DFT results

We ran PBEsol on a (110)-oriented film of InMg (roughly 9 Å in thickness, a {100} face of the cubic parent, outermost indium substituted with aluminum) and found that its density of states within about 0.2 eV of the Fermi level is 0.517 states/eV per atom. When monoclinic ordered In0.75Ga0.25Se in Cm is calculated with SevenNet-0+D3(BJ) (machine-learned potential), the shear modulus (Hill average) is 12.81 GPa and the Young's modulus (Hill average) is 33.92 GPa. When the (11-20) surface of Hg2Zn3S5 in R3m (7.8 Å film) is calculated with PBEsol, the ionization potential is 5.90 eV. We ran PBE on D019 YAl3 in P63/mmc (remark: doubtful: it includes the strain energy of another functional's geometry) and found that its formation energy is -0.44 eV/atom. Measurements on YAl3 (P63/mmc) find a formation enthalpy of -185.6 kJ/mol (Calvet calorimetry). When tetragonal NbTaTiC3 in I4mm is calculated with PBE, the formation energy is -0.76 eV/atom. We ran PBE+D3(BJ) on a nanosheet of monoclinic SbBr3 (antimony tribromide) in C2/m (2 ML) and found that its ionization potential is 6.59 eV. When a (11-20) slab of trigonal ordered W0.5Mo0.5N in P3m1 (thickness t = 5.8 Å) is calculated with PBEsol, the surface energy is 1.57 J/m2. When a nanosheet of MoTaSe4 is calculated with PBE, the lattice constant a is 3.405 Å, the lattice constant b is 5.908 Å and the height between the outermost atoms is 3.349 Å. We ran PBE on a (1 1 0) slab of orthorhombic Al2CuIr in Cmme (thickness t = 4.3 Å) and found that its surface energy is 1.58 J/m2. We ran PW91 on the (110) surface of chalcopyrite CdGeAs2 in I-42d (8.6 Å film) and found that its ionization potential is 4.95 eV. We ran PW91 on the (110) surface of Nb3W in Fm-3m (6.9 Å film) and found that its density of states within about 0.2 eV of the Fermi level is 1.139 states/eV per atom. When a neutral N vacancy defect (v_N) (site 2 of 4) in rhombohedral AlGa4N4P in R3m (30-atom simulation cell, with respect to the elemental phases) is calculated with PBEsol, the formation energy is 3.49 eV.